Simulation summary

Crystal; Space group; Case; Theory; Result; observed
Ta2Zn3Al3; Pmmm, orthorhombic; -; r²SCAN; "ρ 8.790 g/cm3; mean nearest-neighbour distance 2.757 Å; lattice parameter along the a axis 3.930 Å; cell parameter along the b axis 3.962 Å; c 7.752 Å; mean bond length between the Ta site and its 12 nearest neighbours 2.774 Å"; -
CaSF6; C2/m, monoclinic; -; r²SCAN; "ρ 2.519 g/cm3; mean nearest-neighbour distance 1.901 Å; cell parameter along the b axis 5.817 Å; β angle of the conventional unit cell 124.0 degrees; mean bond length between the S site and its 6 nearest neighbours 1.850 Å"; -
AgCu3Au3; I4mm, tetragonal; -; r²SCAN; "ρ 14.14 g/cm3; mean nearest-neighbour distance 2.648 Å; lattice parameter along the a axis 2.883 Å; c 25.14 Å; mean distance between the Au site and its first-shell neighbors 2.924 Å"; -
Cs2SeI6; Fm-3m; -; r²SCAN; "ρ 4.621 g/cm3; mean nearest-neighbour distance 3.121 Å; lattice parameter along the a axis 11.67 Å; mean bond length between the Se site and its 6 nearest neighbours 2.834 Å"; -
Co3Al5; Cmmm, orthorhombic; -; GGA-PBEsol; "ρ 5.312 g/cm3; mean nearest-neighbour distance 2.471 Å; lattice parameter along the a axis 6.059 Å; cell parameter along the b axis 8.072 Å; c 3.985 Å; mean bond length between the Co site and its 12 nearest neighbours 2.620 Å"; -
Zr3PtS8; P-3m1, trigonal; -; HSE06+D3; "ρ 4.571 g/cm3; mean nearest-neighbour distance 2.509 Å; lattice parameter along the a axis 3.620 Å; c 23.21 Å; mean bond length between the Zr site and its 6 nearest neighbours 2.548 Å"; -
CdCuGe2P3As; P1, triclinic; -; r²SCAN; "ρ 4.809 g/cm3; mean nearest-neighbour distance 2.337 Å; lattice parameter along the a axis 5.562 Å; cell parameter along the b axis 5.609 Å; c 6.670 Å; mean bond length between the Cu site and its 4 nearest neighbours 2.303 Å"; -
AgAu4PbSn2; Pmm2; -; GGA-PBEsol; "ρ 13.28 g/cm3; mean nearest-neighbour distance 2.823 Å; lattice parameter along the a axis 4.440 Å; cell parameter along the b axis 6.859 Å; c 5.505 Å; mean bond length between the Pb site and its 12 nearest neighbours 3.290 Å"; -
Ge2H2Cl4; P21/c; -; HSE06+D3; "ρ 2.326 g/cm3; mean nearest-neighbour distance 1.831 Å; lattice parameter along the a axis 7.344 Å; cell parameter along the b axis 6.878 Å; c 8.461 Å; β angle of the conventional unit cell 105.1 degrees"; -
RbKS5; Cm; -; GGA-PBEsol; "ρ 2.283 g/cm3; mean nearest-neighbour distance 2.394 Å; lattice parameter along the a axis 9.502 Å; cell parameter along the b axis 8.484 Å; c 5.948 Å; β angle of the conventional unit cell 120.2 degrees"; -
GeHfS2Te2; P-3m1, trigonal; -; r²SCAN+rVV10; "ρ 6.489 g/cm3; mean nearest-neighbour distance 2.667 Å; lattice parameter along the a axis 3.664 Å; c 12.55 Å; mean bond length between the Hf site and its 6 nearest neighbours 2.836 Å"; -
HfPtSi; P-62m, hexagonal; -; r²SCAN; "ρ 13.85 g/cm3; mean nearest-neighbour distance 2.556 Å; lattice parameter along the a axis 6.545 Å; c 3.894 Å; mean bond length between the Hf site and its 15 nearest neighbours 3.033 Å"; -
TaNbAsN; Cm, monoclinic; -; r²SCAN; "ρ 10.74 g/cm3; mean nearest-neighbour distance 2.351 Å; lattice parameter along the a axis 11.40 Å; cell parameter along the b axis 3.117 Å; c 6.558 Å; β angle of the conventional unit cell 105.6 degrees"; -
nickel cobalt sulfide (NiCo2S4); Fd-3m, cubic; under biaxial strain of -1% in the (001) plane; r²SCAN; "ρ 5.104 g/cm3; mean nearest-neighbour distance 2.171 Å; min. Ni–1NN distance 2.146 Å; largest Ni–ligand distance in the first coordination shell 2.146 Å; perpendicular strain ε⊥ along the (001) normal 0.863 %"; -
RbKHgSb; F-43m, cubic; -; r²SCAN; "ρ 5.449 g/cm3; mean nearest-neighbour distance 3.536 Å; lattice parameter along the a axis 8.167 Å; closest interatomic contact involving mercury 3.536 Å"; -
Li2RuO3; C2/c; C2 order with 56% unlike pairs; r²SCAN; "ρ 5.160 g/cm3; mean nearest-neighbour distance 2.011 Å; lattice parameter along the a axis 5.147 Å; cell parameter along the b axis 8.630 Å; c 5.085 Å; β angle of the conventional unit cell 111.8 degrees"; -
Ba2MgN6Ge6O6; R-3, rhombohedral; -; HSE; "ρ 4.719 g/cm3; mean nearest-neighbour distance 1.857 Å; lattice parameter along the a axis 8.211 Å; c 16.54 Å; mean bond length between the Ge site and its 3 nearest neighbours 1.797 Å"; -
TiAlCo2; P4/mmm, tetragonal; -; r²SCAN; "ρ 6.524 g/cm3; mean nearest-neighbour distance 2.516 Å; lattice parameter along the a axis 4.105 Å; c 2.911 Å; mean bond length between the Al site and its 12 nearest neighbours 2.645 Å"; -
TiTaW4; F-43m; -; r²SCAN; "ρ 15.47 g/cm3; mean nearest-neighbour distance 2.787 Å; lattice parameter along the a axis 7.453 Å; mean bond length between the W site and its 6 nearest neighbours 2.635 Å"; -
barium hexafluorotitanate (BaTiF6); R-3m, rhombohedral; -; r²SCAN; "ρ 4.355 g/cm3; mean nearest-neighbour distance 1.989 Å; lattice parameter along the a axis 7.396 Å; c 7.224 Å; mean bond length between the Ti site and its 6 nearest neighbours 1.876 Å"; a = 7.368, c = 7.252 Å (single crystal, single-crystal X-ray diffraction)
Mn2Ni2Au; P4/mbm; -; GGA-PBEsol; "ρ 11.07 g/cm3; mean nearest-neighbour distance 2.461 Å; lattice parameter along the a axis 6.806 Å; c 2.747 Å; mean bond length between the Mn site and its 6 nearest neighbours 2.431 Å"; -
InB2Al4N7; R3m, rhombohedral; -; r²SCAN; "ρ 4.138 g/cm3; mean nearest-neighbour distance 1.768 Å; lattice parameter along the a axis 3.019 Å; c 52.23 Å; mean bond length between the B site and its 4 nearest neighbours 1.744 Å"; -
Pb5Si10C; P3m1, trigonal; -; r²SCAN; "ρ 5.615 g/cm3; mean nearest-neighbour distance 2.409 Å; lattice parameter along the a axis 3.878 Å; c 30.18 Å; mean bond length between the Pb site and its 4 nearest neighbours 2.964 Å"; -
C10H16N2S2; P-1; at 1 GPa; HSE06+D3; "ρ 1.389 g/cm3; mean nearest-neighbour distance 1.144 Å; mean distance between the S site and its first-shell neighbors 1.742 Å"; -
ordered Hg0.6Zn0.4S; R3m, rhombohedral; -; r²SCAN; "ρ 6.347 g/cm3; mean nearest-neighbour distance 2.430 Å; lattice parameter along the a axis 4.015 Å; c 50.20 Å; mean bond length between the S site and its 4 nearest neighbours 2.481 Å"; -
Al2Ir; I41/amd; -; r²SCAN; "ρ 8.776 g/cm3; mean nearest-neighbour distance 2.584 Å; lattice parameter along the a axis 2.879 Å; c 22.48 Å; mean bond length between the Ir site and its 12 nearest neighbours 2.682 Å"; -
PtPd6Ag; P4/mmm, tetragonal; -; r²SCAN; "ρ 12.80 g/cm3; mean nearest-neighbour distance 2.771 Å; lattice parameter along the a axis 3.930 Å; c 7.909 Å; mean bond length between the Ag site and its 12 nearest neighbours 2.797 Å"; -
Co7Ni3; C2/m; -; r²SCAN; "ρ 9.168 g/cm3; mean nearest-neighbour distance 2.458 Å; lattice parameter along the a axis 12.59 Å; cell parameter along the b axis 3.489 Å; c 4.944 Å; β angle of the conventional unit cell 101.0 degrees"; -
ZrNb3WN5; Imm2, orthorhombic; -; GGA-PBEsol; "ρ 9.702 g/cm3; mean nearest-neighbour distance 2.161 Å; lattice parameter along the a axis 3.073 Å; cell parameter along the b axis 4.345 Å; c 15.99 Å; mean bond length between the W site and its 6 nearest neighbours 2.180 Å"; -
SbAl7As8; Pmm2, orthorhombic; -; r²SCAN; "ρ 3.924 g/cm3; mean nearest-neighbour distance 2.471 Å; lattice parameter along the a axis 4.043 Å; cell parameter along the b axis 8.189 Å; c 11.63 Å; mean bond length between the Sb site and its 4 nearest neighbours 2.762 Å"; -
TaCrW2C3; R3m, rhombohedral; -; r²SCAN; "ρ 13.79 g/cm3; mean nearest-neighbour distance 2.090 Å; lattice parameter along the a axis 3.042 Å; c 28.71 Å; mean bond length between the Cr site and its 3 nearest neighbours 1.929 Å"; -
In2Ga2AlSb5; C2, monoclinic; -; HSE; "ρ 5.327 g/cm3; mean nearest-neighbour distance 2.702 Å; lattice parameter along the a axis 6.299 Å; cell parameter along the b axis 31.57 Å; c 6.301 Å; β angle of the conventional unit cell 90.03 degrees"; -